Computed values

We ran optB86b-vdW on wolframite-type ScNbO4 (P2/c) (+3% biaxial strain in the (001) plane) and found that its calculated smallest direct gap is 3.540 eV. In experiments on unstrained ScNbO4 (monoclinic wolframite-type, P2/c), the band gap is 4.8 eV (powder, UV-vis diffuse reflectance). We ran HSE12s on chalcopyrite As2SnZn (I-42d, No. 122) (under biaxial strain of -0.5% in the (001) plane) and found that its calculated smallest direct gap is 0.861 eV, its energy relative to the unstrained cell is 0.457 meV/atom and its mean in-plane stress, positive in tension is -0.502 GPa. Experimentally, unstrained As2SnZn (I-42d) has a band gap of 0.7 eV (polycrystal, thermal gap from Arrhenius slope of high-temperature conductivity). When CsF4O2OsRb (Cm, No. 8) (ε_biax = +3% in the (001) plane, all other strains zero) is calculated with B1WC, the calculated smallest direct gap is 2.958 eV. When C3Mg2 (C2/m, No. 12) (+1.2% strain applied along the [001] axis) is calculated with DD-RSH-CAM, the calculated smallest direct gap is 3.338 eV. We ran DFT-PBEsol on HNTi (F-43m, No. 216) (strained +1.5% in shear between [001] and [110]) and found that its calculated smallest direct gap is 0.557 eV. We ran DFT-HSE06 on Ag2SSe3SiZn (Cm, No. 8) (under biaxial strain of -1.6% in the (100) plane) and found that its calculated smallest direct gap is 1.729 eV, its energy relative to the unstrained cell is 3.747 meV/atom and its mean in-plane stress, positive in tension is -1.586 GPa. We ran r²SCAN+D3(BJ) on ordered Cd0.5Zn0.5S (P3m1, No. 156) and found that its calculated smallest direct gap is 1.875 eV. We ran DD-RSH-CAM on InO4Ta (Cmmm, No. 65) (under biaxial strain of +3% in the (001) plane) and found that its calculated smallest direct gap is 4.864 eV. We ran DFT-HSE06 on BaF4Sn (Amm2, No. 38) and found that its calculated smallest direct gap is 5.436 eV and its hole mass (harmonic mean over directions) is 1.817 m_e. When BaS (R3m) (on the lattice of SrS) is calculated with sX-LDA, the calculated smallest direct gap is 2.718 eV. When unstrained BaS (NaCl structure, Fm-3m) is measured, the smallest direct gap is 3.94 eV (2 K, at X). When MoNa2O2Te2 (C2/c, No. 15) is calculated with HISS, the calculated smallest direct gap is 2.030 eV. We ran revTPSS on HKSn (Ama2, No. 40) (under biaxial strain of -2% in the (001) plane) and found that its calculated smallest direct gap is 0.503 eV. We ran r²SCAN+rVV10+SOC on Mg2Pb2S5Sn (R3m, No. 160) (-2.4% strain applied along the [0001] axis) and found that its calculated smallest direct gap is 0.661 eV. When HfO4Si (I41/amd, No. 141) (-2% strain applied along the [110] axis) is calculated with DFT-HSE06, the calculated smallest direct gap is 7.680 eV. When AsBa2F2SbZn2 (P4mm, No. 99) (uniaxial ε_[100] = -1.5%, ε⊥ = 0) is calculated with DFT-HSE06, the calculated smallest direct gap is 0.530 eV, the energy relative to the unstrained cell is 1.710 meV/atom and the uniaxial stress, positive in tension is -1.619 GPa. When Cu3S3TaTe (R3m, No. 160) (strained +1.12% in shear between [0001] and [1-100]) is calculated with DD-RSH-CAM, the calculated smallest direct gap is 3.592 eV. When AgF6RbSi (P312, No. 149) is calculated with DFT-HSE06, the calculated smallest direct gap is 5.399 eV. When AlB2N3 (P63mc) (at 4 GPa) is calculated with DFT-HSE06, the calculated smallest direct gap is 6.709 eV. When BrH3Si (Cmc21, No. 36) (under 4 GPa) is calculated with GW (G₀W₀@PBE), the calculated smallest direct gap is 6.631 eV. When CdHgMg2Te4 (P3m1, No. 156) (under biaxial strain of +1% in the (0001) plane) is calculated with DD-r²SCANH, the calculated smallest direct gap is 1.364 eV. We ran DFT-HSE06 on As4Ga4MgSe (R3m, No. 160) (constrained to the MgAl4As4Se lattice) and found that its calculated smallest direct gap is 1.108 eV. We ran r²SCAN+rVV10 on Ba3In4O9 (R-3) and found that its calculated smallest direct gap is 2.233 eV. We ran DFT-HSE06 on Ag2InO4Sc (P-3m1, No. 164) and found that its calculated smallest direct gap is 3.127 eV. When MgCd4S5 (R3m) (-3.6% biaxial strain in the (11-20) plane, other dimensions held) is calculated with DFT-HSE06, the calculated smallest direct gap is 2.476 eV, the energy relative to the unstrained cell is 28.83 meV/atom and the mean in-plane stress, positive in tension is -5.496 GPa. We ran DFT-HSE06 on MgO6V2 (C2/m, No. 12) (under biaxial strain of -0.8% in the (010) plane) and found that its calculated smallest direct gap is 4.452 eV. We ran DFT (LDA) on CdZnTe2 (Pmm2) (-2% biaxial strain in the (001) plane) and found that its calculated smallest direct gap is 0.914 eV. We ran DFT-HSE06 on CsClF6 (R-3) and found that its calculated smallest direct gap is 4.602 eV. We ran DFT-PBEsol on LuS2Tl (R-3m, No. 166) and found that its calculated smallest direct gap is 2.264 eV. We ran DFT-HSE06 on chalcopyrite P2SnZn (I-42d, No. 122) (under biaxial strain of -1% in the (001) plane) and found that its calculated smallest direct gap is 1.759 eV. When unstrained P2SnZn (chalcopyrite, I-42d) is measured, the band gap is 1.45 eV. When BaO8Si2Sr2Zn (P-3m1, No. 164) (under biaxial strain of -1.5% in the (11-20) plane) is calculated with DD-r²SCANH, the calculated smallest direct gap is 8.351 eV. When O3Te (R-3c, No. 167) (under biaxial strain of -1.6% in the (10-10) plane) is calculated with HSE03, the calculated smallest direct gap is 2.949 eV. We ran LC-ωPBE on AlAsTeZn (R3m, No. 160) and found that its calculated smallest direct gap is 6.447 eV.